Computed values

- ordered In0.5Al0.5Y2Zn (R-3m): r2SCAN+D3(BJ) volume per atom 23.5 Å3/atom
- AgRhSr2 (P4/mmm): HSE06 volume per atom 26.8 Å3/atom
- ThHfCl8 (I-4m2), +1% (110) biaxial strain: r²SCAN volume per atom 25.5 Å3/atom
- TiSiC2 (P-4m2), at a pressure of 10 GPa: r²SCAN volume per atom 11.2 Å3/atom
- ordered InP0.6As0.4 (C2): PBEsol volume per atom 26.5 Å3/atom
- AgK2LiO2 (I4/mmm): HSE12s volume per atom 19.6 Å3/atom
- AlYLaZn (F-43m): LAK volume per atom 26.3 Å3/atom
- ordered Mg0.5Zn0.5O (I4_1/amd): r²SCAN volume per atom 9.5 Å3/atom
- ZnAg3La2 (Cm): vdW-DF2 (remark: doubtful) volume per atom 27.0 Å3/atom
- Mg2CdZnSeS3 (Cm): PET-OMAD-S (machine-learned potential) volume per atom 23.0 Å3/atom
- RbCsPb2As2 (C2/m): PBEsol (remark: doubtful: it relaxed to a cell whose proportions differ from the given one's by over 8%) volume per atom 35.3 Å3/atom
- silver indium selenide (R-3m), -0.75% axial strain in the [1-100] direction: PBEsol volume per atom 21.6 Å3/atom; vs experiment: unstrained AgInSe2 (I-42d): volume = 27.27 Å³/atom (diffraction)
- indium arsenate (Cmcm): PET-OMat-S+D3(BJ) (machine-learned potential) volume per atom 13.4 Å3/atom
- MgCuAl (Imma): GAM volume per atom 15.8 Å3/atom
- RuTaK2O6 (Fm-3m): TPSS (remark: doubtful) volume per atom 12.5 Å3/atom
- FeGe2 (I4/mcm), -1.6% uniaxial strain along [001]: LDA volume per atom 13.3 Å3/atom